DFT results

InScGaAlSe6 (R3, No. 146) was studied in PBEsol, where its density equals 5.350 g cm⁻³, its mean nearest-neighbor separation equals 2.563 Å, its lattice parameter a equals 6.605 Å, its unit cell dimension c equals 18.00 Å and its average distance from the Se site to its first coordination shell equals 2.621 Å. Pb2HfSnO6 (Pmm2, No. 25) (biaxially strained by +3.6% in the (001) plane) was studied in PBEsol, where its lattice parameter a equals 4.244 Å, its lattice constant b equals 8.440 Å, its unit cell dimension c equals 4.064 Å, its density equals 9.211 g cm⁻³, its mean nearest-neighbor separation equals 2.155 Å and its shortest O nearest-neighbour distance equals 1.982 Å. Within SevenNet-0 (machine-learned potential), titanium orthosilicate (TiSiO4) (P2, No. 3) (+0.75% strain applied along the [010] axis) is found to have a strain-induced change in total energy of 0.187 meV/atom and a uniaxial stress σ (positive in tension) of 0.477 GPa. Ga2AlN3 (Cm, No. 8) (biaxially strained by -1.5% in the (001) plane) was studied in PBEsol, where its effective mass of electrons equals 0.23 m_e. MnRu2Ge (Fm-3m) was studied in PW91 (remark: not the ground state), where its magnetization M equals 0.8 μB/atom. AlBN2 (Pmm2, No. 25) (under 3 GPa pressure) was studied in rev-vdW-DF2 (remark: doubtful), where its harmonic mean of the directional hole effective masses equals 1.085 m_e. Within PBEsol, In2AlN3 (P63mc, No. 186) is found to have a theoretical E_g of 0.5 eV. Ba2BiNbO6 (P4/mmm, No. 123) (under 4 GPa pressure) was studied in LDA (remark: doubtful), where its average DOS within approximately ±0.2 eV of the Fermi level equals 0.128 states/eV per atom. sinoite (disilicon dinitride oxide) ((001) biaxial strain, ε_∥ = +3%, ε_⊥ = 0) was studied in LDA, where its frequency of the lowest Γ-point optical mode (negative values denote imaginary frequencies) equals 187.3 cm^-1. KCdBi (P4/nmm, No. 129) was studied in LDA, where its frequency of the lowest Γ-point optical mode (negative values denote imaginary frequencies) equals 24.63 cm^-1. A nanosheet of SnHfS2Se2 was studied in HSE06 (remark: doubtful), where its ionization potential (IP) equals 6.6 eV. In the lab, unstrained GaP (zinc blende, F-43m) shows a highest zone-centre phonon of 367 cm⁻¹ (Raman spectroscopy). GaP (P63mc) (on the lattice of GaAs) was studied in SevenNet-l3i5+D3(BJ) (machine-learned potential) (remark: without LO-TO splitting), where its highest phonon wavenumber at q = 0 (without LO–TO splitting) equals 316 cm^-1. Within PBEsol, AgVOSe (Pmm2, No. 25) is found to have an E_f of -0.8 eV per atom. NaMoSe3 (Pm-3m, No. 221) was studied in LDA, where its E_f equals -0.3 eV per atom. MnP-type NiSi (Pnma) (+2.4% uniaxial strain along [001], other dimensions held) was studied in r2SCAN, where its frequency of the lowest Γ-point optical mode (negative values denote imaginary frequencies) equals 151.8 cm^-1. Within TPSS, IrPtGe2 (Pmn21) (at 12 GPa) is found to have an average DOS within approximately ±0.2 eV of the Fermi level of 0.138 states/eV per atom. Within PBE, ordered Cd0.5Zn0.5Te (R3m, No. 160) (under 1 GPa pressure) (remark: without LO-TO splitting) is found to have a highest phonon wavenumber at q = 0 (without LO–TO splitting) of 170 cm^-1. Within PBEsol, Cs2NaCoF6 (R-3m, No. 166) (biaxially strained by -0.5% in the (0001) plane) is found to have a magnetization M of 0.4 μB/atom. MoAg (Cmmm, No. 65) (+1% strain applied along the [001] axis) was studied in PET-OMAD-S (machine-learned potential) (remark: without LO-TO splitting), where its highest phonon wavenumber at q = 0 (without LO–TO splitting) equals 207 cm^-1. Within PET-OMAD-S (machine-learned potential), BaCaMg4As4 (P2/m) is found to have a frequency of the lowest Γ-point optical mode (negative values denote imaginary frequencies) of 82.29 cm^-1. CuInF4 (Cmmm, No. 65) ([010]–[100] shear strain: +3.6%) was studied in PBE, where its mean nearest-neighbor separation equals 2.144 Å, its shortest Cu nearest-neighbour distance equals 2.155 Å and its d_max from Cu to its first coordination shell equals 2.396 Å. NaTl-type LiCd was studied in LDA, where its E_f equals -0.3 eV per atom. AgInW2O8 (P2) was studied in PET-OMAD-S+D3(BJ) (machine-learned potential), where its G_VRH equals 43.98 GPa, its E_Hill equals 119.3 GPa, its polycrystalline Poisson's ratio ν (Hill average) equals 0.356, its longitudinal sound velocity v_l (polycrystalline) equals 4.901 km/s, its transverse elastic wave velocity in the polycrystal equals 2.317 km/s and its θ_D from elastic constants equals 337.8 K. Within r2SCAN, Ta5Al2C3 (R-3m, No. 166) (biaxially strained by +2% in the (0001) plane) is found to have an average DOS within approximately ±0.2 eV of the Fermi level of 0.237 states/eV per atom, a strain-induced change in total energy of 14.64 meV/atom and a mean in-plane normal stress in the tension-positive convention of 8.070 GPa.